Computed values

Ba3ZrO5 (space group Amm2) was studied in r2SCAN meta-GGA, where its volume equals 18.2 Å³ per atom.
Ge3As2S3 (space group Pmn2_1) was studied in r2SCAN+rVV10, where its volume equals 21.7 Å³ per atom.
TaMo (space group Pm-3m) was studied in r2SCAN meta-GGA, where its volume equals 16.6 Å³ per atom.
Within r2SCAN+rVV10, Na3YI6 (space group R3) is found to have a volume of 37.7 Å³ per atom.
KNa2(IO3)3 (space group P3c1) was studied in r2SCAN meta-GGA, where its volume equals 16.6 Å³ per atom.
Within r2SCAN meta-GGA, LaRu4Ir4Ga8 (space group I4/mmm) is found to have a volume of 15.2 Å³ per atom.
Within r2SCAN+rVV10, BaHg2Bi2 (space group R-3m) is found to have a volume of 31.4 Å³ per atom.
Within GGA-PBEsol, RhVSe4 (space group P-42m) is found to have a volume of 25.4 Å³ per atom.
Ho3Mg2Si2P2 (space group R-3m) was studied in r2SCAN meta-GGA, where its volume equals 22.3 Å³ per atom.
CaAlSiN3 (space group Cc) was studied in r2SCAN meta-GGA, where its volume equals 11.7 Å³ per atom.
AgGa2SbTe2 (space group Cmc21) was studied in HSE06+D3, where its volume equals 28.7 Å³ per atom.
Tl2LuPtTe4 (space group R-3m) was studied in rev-vdW-DF2, where its volume equals 30.3 Å³ per atom.
Ba3CaMoO7 (space group P2_1) was studied in r2SCAN meta-GGA, where its volume equals 16.8 Å³ per atom.
CaAc2Te3 (space group Immm) was studied in r2SCAN+rVV10, where its volume equals 35.5 Å³ per atom.
Cd5In2Te8 (space group I-4m2) was studied in r2SCAN+rVV10, where its volume equals 34.8 Å³ per atom.
Experiment gives TiTe2 (P-3m1) a volume of 26.76 Å³/atom (diffraction). Within r2SCAN+D4, CdI2-type TiTe2 is found to have a volume of 27.7 Å³ per atom.
NaMgSc(CN2)F4 (space group Pnma) was studied in r2SCAN meta-GGA, where its volume equals 13.1 Å³ per atom.
Sr2AuBi (space group I4/mmm) was studied in r2SCAN+rVV10, where its volume equals 31.2 Å³ per atom.
Experimentally, Ti3Hg (Pm-3m) has a volume of 18.07 Å³/atom (diffraction). Within r2SCAN+rVV10, L12 Ti3Hg is found to have a volume of 17.8 Å³ per atom.
CaTi2N3 (space group P-3m1) was studied in r2SCAN meta-GGA, where its volume equals 10.7 Å³ per atom.
Within r2SCAN+rVV10, Ta2Si2CN4 (space group P-6m2) is found to have a volume of 11.3 Å³ per atom.
ThNb2Ge2C (space group P4/mmm) was studied in r2SCAN+rVV10, where its volume equals 17.7 Å³ per atom.
Be (space group P6_3/mmc) was studied in r2SCAN+rVV10, where its volume equals 7.9 Å³ per atom.
Within r2SCAN+D4, AuIrTe4 (space group P2/m) is found to have a volume of 26.8 Å³ per atom.
Within r2SCAN meta-GGA, K3NpO4(OH)2 (space group Pccn) is found to have a volume of 15.0 Å³ per atom.
Within r2SCAN+rVV10, Sr2AtIF2 (space group P4mm) is found to have a volume of 27.3 Å³ per atom.
Within r2SCAN+rVV10, Ti4Ag9Ga3 (space group P4/mmm) is found to have a volume of 16.3 Å³ per atom.
Within r2SCAN+rVV10, Rb3Au3As2 (space group R-3m) is found to have a volume of 29.2 Å³ per atom.
Within r2SCAN meta-GGA, MgIn2F4 (space group I4/mmm) is found to have a volume of 16.5 Å³ per atom.
LiBiSe2 (space group P3m1) was studied in r2SCAN meta-GGA, where its volume equals 26.6 Å³ per atom.
Within DFT-LDA, YOsGe3 (space group I4mm) is found to have a volume of 18.4 Å³ per atom.
Within r2SCAN meta-GGA, HAsO2 (space group Pc) is found to have a volume of 13.5 Å³ per atom.